Simulation summary

| Crystal | Space group | Case | Method | Remark | Result | observed |
|---|---|---|---|---|---|---|
| CaAg$_3$ | Pm$\bar{3}$m, #221 | - | r2SCAN | doubtful: it includes the strain energy of another functional's geometry | mixing energy relative to Ca and Ag in the Fm$\bar{3}$m structure -113.1 meV per atom | - |
| CdCl2 | R-3m | +2.4% uniaxial strain along [11-20] | PBE+D3(BJ) | - | lattice parameter c 17.33 Å; ρ 4.026 g/cm³; average nearest-neighbour interatomic distance 2.636 Å; minimum distance from Cd to its nearest neighbors 2.636 Å; maximum first-shell Cd–neighbour separation r$_{max}$ 2.674 Å; mean transverse strain ε$_{trans}$ -0.799 % | unstrained CdCl2 (R-3m): a = 3.846, c = 17.479 Å; unstrained CdCl2 (hexagonal, R-3m): density = 4.047 g/cm³ (298 K) |